{"formula": "PdSeTe", "sg": "#31", "xc": "PET-MAD-S 1.6 (machine-learned potential)", "relative energy vs. the P3m1 polymorph [meV atom⁻¹]": 48.71}
{"formula": "CsKLa₂O₄", "sg": "#187", "xc": "GGA-PBEsol", "bulk modulus [GPa]": 71}
{"formula": "CaCrMnP₂", "sg": "#119", "case": "under biaxial strain of +3% in the (100) plane", "xc": "BLYP", "total magnetic moment per atom [μ_B/atom]": 0.6}
{"formula": "IrPt₃Rh₄", "sg": "#166", "xc": "PET-OMat-S (machine-learned potential)", "remark": "without LO-TO splitting", "ω_max(Γ) [cm^-1]": 221}
{"formula": "Al₃InLa", "sg": "#107", "xc": "GGA-PBEsol", "volume per atom [Å³/atom]": 22}
{"formula": "CaO₂ (calcium peroxide)", "sg": "#63", "xc": "PBEsol+D3", "lowest q = 0 optical phonon frequency ν_opt (minus sign if imaginary) [cm^-1]": -39.14}
{"formula": "Cu₃O₄Sr", "sg": "#123", "xc": "optB88-vdW+U", "calculated bandgap [eV]": 0.0}
{"formula": "BaPt₂Y", "sg": "#123", "xc": "OFR2", "volume per atom [Å³/atom]": 24}
{"formula": "GaKS₃SeSn", "sg": "#1", "case": "in the KGaGeSeS₃ lattice", "xc": "HSE06", "lowest q = 0 optical phonon frequency ν_opt (minus sign if imaginary) [cm^-1]": 59.26}
{"formula": "PbTe (lead telluride)", "sg": "#194", "case": "uniaxially strained by +1.6% along [112̄0]", "experiment": "unstrained PbTe (Fm-3m): volume = 33.90 Å³/atom (diffraction)", "xc": "GFN1-xTB (tight binding)", "volume per atom [Å³/atom]": 30}
{"formula": "N₂WZn", "sg": "#186", "xc": "HSE06", "volume per atom [Å³/atom]": 10}
{"formula": "Ge₂MgSc", "sg": "#123", "xc": "HISS", "DOS within ~0.2 eV of EF [states/eV per atom]": 0.364, "G_Hill [GPa]": 24.19, "modulus of elasticity (Hill average) [GPa]": 65.70, "C11 [GPa]": 92.33, "C12 [GPa]": 70.29, "C13 [GPa]": 52.94}